Simulation summary

Within HSEsol+SOC, SrLa₂SnO₆ (space group R3) is found to have a lowest optical-branch frequency at the BZ center (negative for an imaginary mode) of 113.5 1/cm.
Within PBEsol, half-Heusler VFeSb is found to have a lowest optical-branch frequency at the BZ center (negative for an imaginary mode) of 223.1 1/cm, an average κ_L at 300 K of 23.53 W/mK and an average κ_L at 300 K (isotopically pure) of 23.76 W/mK. Experiment gives it a thermal conductivity of 13 W/(m K) (300 K).
Rb₅K₃S₄ (space group Pm) was studied in r2SCAN, where its lowest optical-branch frequency at the BZ center (negative for an imaginary mode) equals 39.91 1/cm, its mean electronic dielectric constant ε_∞ equals 3.247 and its mean long-wavelength refractive index equals 1.802.
Within HSE06, Zr2AgAl (space group P4/mmm) (+1.5% uniaxial strain along [110]) is found to have a lowest optical-branch frequency at the BZ center (negative for an imaginary mode) of 111.0 1/cm.
Within r2SCAN, Al₄C₂SSe (space group I4̄) is found to have a lowest optical-branch frequency at the BZ center (negative for an imaginary mode) of 173.8 1/cm, a mean electronic dielectric constant ε_∞ of 6.323 and a mean long-wavelength refractive index of 2.514.
Within GFN1-xTB (tight binding), B₄P₂AsSb (space group P4̄m2) is found to have a lowest optical-branch frequency at the BZ center (negative for an imaginary mode) of 103.4 1/cm.
Within SevenNet-l3i5 (machine-learned potential), KBa₂SbO₅ (space group Immm) is found to have a lowest optical-branch frequency at the BZ center (negative for an imaginary mode) of 34.43 1/cm.
CuAu-ordered GaAlAs₂ (space group P4̄m2) (external pressure of 3 GPa) was studied in PBEsol, where its lowest optical-branch frequency at the BZ center (negative for an imaginary mode) equals 75.49 1/cm, its average κ_L at 300 K equals 37.22 W/mK, its lattice thermal conductivity perpendicular to the c axis at 300 K equals 38.89 W/mK, its lattice contribution to the c-axis thermal conductivity at 300 K equals 33.87 W/mK and its average κ_L at 300 K (isotopically pure) equals 37.70 W/mK. Experimentally, Al0.5Ga0.5As (alloy, F-43m) at ambient pressure has a thermal conductivity of 11 W/(m K) (alloy).